Simulation summary

In the lab, LaV2Al20 (Fd-3m) shows a = 14.622 Å (diffraction). According to revPBE+D3, LaV2Al20 (Fd-3m) has a cell parameter a of 14.302 Å.

In the lab, Ni3TeO6 (R3) shows a = 5.103, c = 13.755 Å (diffraction). According to r²SCANh, Ni3TeO6 (R3, No. 146) has a cell parameter a of 5.091 Å and a c of 13.743 Å.

In experiments on Cs2Sb (Pnma), a = 15.985, b = 6.319, c = 10.995 Å (diffraction, on the paper's own axes). At the MS2 level, Cs2Sb (Pnma) shows a cell parameter a of 16.444 Å, a length of lattice vector b of 6.460 Å and a c of 11.146 Å.

Experimentally, Nd2Te3 (Pnma) has a = 12.186, b = 4.387, c = 11.869 Å (153 K, diffraction, on the paper's own axes). At the DFT-r2SCAN level, Nd2Te3 (Pnma) shows a cell parameter a of 12.345 Å, a length of lattice vector b of 4.435 Å and a c of 12.081 Å.

At the revPBE+D3 level, bismuth magnesium vanadium oxide (BiMg2VO6) (Pnma, No. 62) shows a cell parameter a of 12.172 Å, a length of lattice vector b of 5.477 Å and a c of 7.940 Å.

As measured, La3Te4 (I-43d) has a = 9.619 Å (diffraction). At the revTPSS level, Th3P4-type La3Te4 shows a cell parameter a of 9.616 Å.

In experiments on Ba2InSbSe5 (Cmc21), a = 4.305, b = 18.968, c = 13.034 Å (153 K, diffraction, on the paper's own axes). At the DFT (LDA) level, Ba2InSbSe5 (Cmc21, No. 36) shows a cell parameter a of 4.239 Å, a length of lattice vector b of 18.654 Å and a c of 12.833 Å.

As measured, CsLu7S11 (Cmce) has a = 15.228, b = 13.357, c = 18.777 Å (293 K, diffraction, on the paper's own axes). According to optB88-vdW, cesium lutetium sulfide (CsLu7S11) (Cmce, No. 64) has a cell parameter a of 15.227 Å, a length of lattice vector b of 13.367 Å and a c of 18.785 Å.

Experiment gives ThO2 (Fm-3m) a = 5.6 Å. At the optB86b-vdW level, ThO2 (Fm-3m) shows a cell parameter a of 5.594 Å.

As measured, PtSe2 (P-3m1) has a = 3.73, c = 5.07 Å (CdI2 type, X-ray diffraction). According to LAK, platinum selenide (PtSe2) (P-3m1, No. 164) has a cell parameter a of 3.764 Å and a c of 5.893 Å.

Experimentally, Tl3VS4 (I-43m) has a = 7.497 Å (cubic). According to PBE+D3, thallium vanadium sulfide (Tl3VS4) (I-43m, No. 217) has a cell parameter a of 7.500 Å.

In experiments on Li2PbGeS4 (I-42m), a = 6.522, c = 7.76 Å (tetragonal, 173 K). At the B3LYP level, Li2PbGeS4 (I-42m) shows a cell parameter a of 6.509 Å and a c of 8.337 Å.

Measurements on Mg(OH)2 (P-3m1) find a = 3.12, c = 4.73 Å (CdI2 type (C6)). At the BEEF-vdW level, brucite Mg(OH)2 (P-3m1) shows a cell parameter a of 3.209 Å and a c of 5.157 Å.

In experiments on La3Se4 (I-43d), a = 9.048 Å (diffraction). According to B3LYP, Th3P4-type La3Se4 has a cell parameter a of 9.236 Å.

Measurements on Mo2N (I41/amd) find a = 4.21, c = 8.06 Å (tetragonal). According to DFT-HSE06, tetragonal Mo2N has a cell parameter a of 4.206 Å and a c of 7.953 Å.

In experiments on CsAg5Te3 (P42/mnm), a = 14.672, c = 4.601 Å (diffraction). According to DFT-PBEsol, cesium silver telluride (CsAg5Te3) (P42/mnm, No. 136) has a cell parameter a of 14.481 Å and a c of 4.499 Å.